Within GFN1-xTB (tight binding), wurtzite indium arsenide is found to have a polycrystalline shear modulus in the Voigt-Reuss-Hill approximation of 14.91 GPa, a modulus of elasticity (Hill average) of 40.91 GPa, an energy difference ΔE with respect to the zincblende phase of -3.07 meV atom⁻¹, a ν (Hill average) of 0.372, a Vickers hardness (empirical model) of 2.252 GPa and a polycrystalline P-wave velocity of 3.608 km s⁻¹. Measurements on InAs (F-43m) find a shear modulus of 28 GPa, a Young's modulus of 76 GPa (polycrystal), a Poisson's ratio of 0.28 (polycrystal), a Knoop hardness of 4.22 GPa and a longitudinal speed of sound of 4.28 km/s.

RuCoIrSi6 (P3m1, #156) was studied in PET-OMat-S (machine-learned potential), where its polycrystalline shear modulus in the Voigt-Reuss-Hill approximation equals 41.22 GPa, its modulus of elasticity (Hill average) equals 114.2 GPa, its elastic stiffness coefficient c11 equals 212.6 GPa, its elastic stiffness coefficient c12 equals 116.9 GPa, its elastic stiffness coefficient c13 equals 157.4 GPa and its elastic stiffness coefficient c33 equals 213.3 GPa.

Cd4HgS5 (Imm2) was studied in Stillinger-Weber (force field), where its polycrystalline shear modulus in the Voigt-Reuss-Hill approximation equals 37.66 GPa and its modulus of elasticity (Hill average) equals 94.08 GPa.

ordered HgSe0.5Te0.5 (R3m, #160) was studied in PBEsol (remark: doubtful), where its polycrystalline shear modulus in the Voigt-Reuss-Hill approximation equals 12.13 GPa, its modulus of elasticity (Hill average) equals 33.60 GPa, its elastic stiffness coefficient c11 equals 67.68 GPa, its elastic stiffness coefficient c33 equals 75.41 GPa, its elastic stiffness coefficient c44 equals 11.41 GPa and its shear sound speed (polycrystalline) equals 1.252 km s⁻¹.

Within PET-OMat-S (machine-learned potential), V4CN3 (Pm-3m, #221) (under 7.5 GPa) is found to have a polycrystalline shear modulus in the Voigt-Reuss-Hill approximation of 154.1 GPa, a modulus of elasticity (Hill average) of 401.6 GPa, an elastic stiffness coefficient c11 of 657.1 GPa, an elastic stiffness coefficient c12 of 180.5 GPa, an elastic stiffness coefficient c44 of 114.3 GPa and a ν (Hill average) of 0.303.

CsBaClI2 (P4/mmm) was studied in MACE-MPA-0 (machine-learned potential), where its polycrystalline shear modulus in the Voigt-Reuss-Hill approximation equals 5.48 GPa, its modulus of elasticity (Hill average) equals 14.20 GPa, its elastic stiffness coefficient c11 equals 26.63 GPa, its elastic stiffness coefficient c12 equals 2.15 GPa, its elastic stiffness coefficient c13 equals 2.69 GPa and its elastic stiffness coefficient c33 equals 37.48 GPa.

Pb4CdSeTe4 (R3m, #160) was studied in GFN1-xTB (tight binding), where its polycrystalline shear modulus in the Voigt-Reuss-Hill approximation equals 23.28 GPa, its modulus of elasticity (Hill average) equals 63.25 GPa, its elastic stiffness coefficient c11 equals 104.6 GPa, its elastic stiffness coefficient c12 equals 51.94 GPa, its elastic stiffness coefficient c13 equals 65.44 GPa and its elastic stiffness coefficient c33 equals 94.23 GPa.

rutile-type zirconium dioxide was studied in PET-OMat-S (machine-learned potential), where its polycrystalline shear modulus in the Voigt-Reuss-Hill approximation equals 85.73 GPa, its modulus of elasticity (Hill average) equals 224.3 GPa, its elastic stiffness coefficient c11 equals 230.6 GPa, its elastic stiffness coefficient c12 equals 175.5 GPa, its elastic stiffness coefficient c13 equals 137.5 GPa and its elastic stiffness coefficient c33 equals 428.9 GPa. Experiment gives ZrO2 (phase not stated) a shear modulus of 95 GPa (ceramic, 298 K, dense, CaO-stabilised) and a Young's modulus of 190 GPa (298 K).